{"compound": "KBiZr2O6", "space_group": "#123", "method": "HSE03", "calculated electronic band gap [eV]": 3.19}
{"compound": "BaHgPb", "space_group": "C2/m", "system": "+1.5% biaxial strain in the (001) plane", "method": "r²SCAN", "longest Pb–neighbour distance in the first coordination sphere [Å]": 3.317, "relative change in the (001) interplanar spacing [%]": -0.758}
{"compound": "BaSr2Ru3O9", "space_group": "#123", "method": "optB88-vdW", "magnetic moment [Bohr magnetons per atom]": 0.29}
{"compound": "KCrSe2", "space_group": "#160", "method": "PBE", "magnetic moment [Bohr magnetons per atom]": 0.75, "experimental value": "KCrSe2 (R-3m): saturation moment per atom = 0.6825 μB (in a saturating field, 2 K, vibrating-sample magnetometry)"}
{"compound": "CeNi4Cd", "space_group": "#216", "system": "-0.75% [001] uniaxial strain", "method": "PBE", "ΔE vs. the undeformed cell [meV/atom]": 0.293, "σ_uniaxial (tensile > 0) [GPa]": -0.781}
{"compound": "21R-SiC", "space_group": "R3m", "system": "+0.5% uniaxial strain along [0001]", "method": "MEAM (force field)", "volume per atom [Å³/atom]": 10.4, "experimental value": "unstrained SiC (P3m1): volume = 10.34 Å³/atom (diffraction)"}
{"compound": "lithium aluminum telluride", "space_group": "#160", "method": "PBEsol", "lowest ω_opt(Γ) (< 0 if imaginary) [cm⁻¹]": 36.63}
{"compound": "Ba3Al2HfO8", "space_group": "#8", "method": "PBEsol", "average of the 5 shortest interatomic distances from the Hf site [Å]": 2.223}
{"compound": "Cd2HgSeTe2", "space_group": "P3m1", "system": "+0.75% biaxial strain in the (0001) plane", "method": "r²SCAN", "relative change in the (0001) interplanar spacing [%]": -0.652}
{"compound": "Nb4AsP3", "space_group": "C2", "system": "+2% uniaxial strain along [010]", "method": "PBEsol", "volume per atom [Å³/atom]": 16.1}
{"compound": "SnGe2Si3N8", "space_group": "#6", "method": "optB88-vdW", "remark": "doubtful: it includes the strain energy of another functional's geometry", "formation enthalpy [eV atom⁻¹]": -0.51}
{"compound": "AlGa5N6", "space_group": "#187", "method": "r2SCAN+D3(BJ)", "remark": "doubtful", "reciprocal of the direction-averaged inverse hole effective mass [m_0]": 1.855}
{"compound": "YSc2AlN4", "space_group": "#10", "method": "r²SCAN", "remark": "doubtful: it includes the strain energy of another functional's geometry", "formation enthalpy [eV atom⁻¹]": -1.78}
{"compound": "YSc2In2N5", "space_group": "#160", "method": "PET-OMat-S (machine-learned potential)", "lowest ω_opt(Γ) (< 0 if imaginary) [cm⁻¹]": 77.05}
{"compound": "SnSiO4", "space_group": "#30", "method": "SCAN", "remark": "doubtful: it includes the strain energy of another functional's geometry", "formation enthalpy [eV atom⁻¹]": -2.28}
{"compound": "MnZnCl2Br2", "space_group": "#12", "method": "LDA (VWN)+U", "magnetic moment [Bohr magnetons per atom]": 0.83}
{"compound": "Mn3O2F4", "space_group": "#136", "method": "r²SCAN", "magnetic moment [Bohr magnetons per atom]": 1.44}
{"compound": "In4TeSe2S", "space_group": "#156", "system": "P3m1 ordered phase, 0% dissimilar pairs", "method": "PBE+D3(BJ)", "E_rel (reference: P3m1 ordering, 25% unlike pairs) [meV/atom]": 0.720}
{"compound": "LiPdSi2", "space_group": "#63", "system": "in the LiNiSi2 lattice", "method": "PBEsol", "density of electronic states g(E) within roughly 0.2 eV on either side of the Fermi level [states/eV per atom]": 0.354}
{"compound": "Cu2InGaO4", "space_group": "#10", "system": "-3% [100] uniaxial strain", "method": "PET-MAD-S 1.6 (machine-learned potential)", "lowest ω_opt(Γ) (< 0 if imaginary) [cm⁻¹]": 46.16}
{"compound": "TiNb", "space_group": "Cmmm", "method": "LDA", "remark": "doubtful: it includes the strain energy of another functional's geometry", "formation enthalpy [eV atom⁻¹]": 0.03}
{"compound": "VAg3", "space_group": "#221", "method": "LAK", "magnetic moment [Bohr magnetons per atom]": 0.96}
{"compound": "Fe2RuPd2Ni3", "space_group": "#25", "system": "-0.75% biaxial strain parallel to (010)", "method": "PBE", "volume per atom [Å³/atom]": 12.7}
{"compound": "PbSiCSn", "space_group": "#156", "system": "pressure: 3 GPa", "method": "rev-vdW-DF2", "density of electronic states g(E) within roughly 0.4 eV on either side of the Fermi level [states/eV per atom]": 0.341}
{"compound": "V2TaNbO8", "space_group": "#12", "system": "-1.5% biaxial strain parallel to (100)", "method": "PET-OMat-S (machine-learned potential)", "volume per atom [Å³/atom]": 11.4}
{"compound": "chalcopyrite copper gallium sulfide", "method": "optB88-vdW", "volume per atom [Å³/atom]": 19.4, "experimental value": "volume = 18.72 Å³/atom (diffraction)"}
{"compound": "SrTiNi2Sb2", "space_group": "R3m", "method": "PET-OMat-S (machine-learned potential)", "formation enthalpy [eV atom⁻¹]": -0.58}
{"compound": "fluorite CdF2", "space_group": "Fm-3m", "system": "-4.5% uniaxial strain along [110], other dimensions held", "method": "PBEsol", "remark": "without LO-TO splitting", "highest-frequency Γ mode without LO–TO splitting [cm⁻¹]": 338, "experimental value": "unstrained CdF2 (Fm-3m): highest zone-centre phonon = 315 cm⁻¹ (300 K, Raman scattering)"}
{"compound": "Hg3SiTe", "space_group": "#47", "method": "LDA", "formation enthalpy [eV atom⁻¹]": 0.12}
{"compound": "layered perovskite distrontium ruthenate", "space_group": "#139", "system": "-4.5% biaxial strain parallel to (001)", "method": "PW91", "density of electronic states g(E) within roughly 0.2 eV on either side of the Fermi level [states/eV per atom]": 0.341}
{"compound": "wurtzite InAs", "space_group": "P63mc", "system": "on the lattice of InP", "method": "r2SCAN+D3(BJ)", "calculated min. direct gap [eV]": 0.561, "experimental value": "InAs (wurtzite, P63mc): band gap = 0.44 eV (nanostructure, 300 K, polarized photocurrent spectroscopy)"}
{"compound": "manganese bismuth", "space_group": "#194", "method": "LDA (VWN)", "magnetic moment [Bohr magnetons per atom]": 1.66, "experimental value": "saturation moment per atom = 1.98 μB (low-temperature phase)"}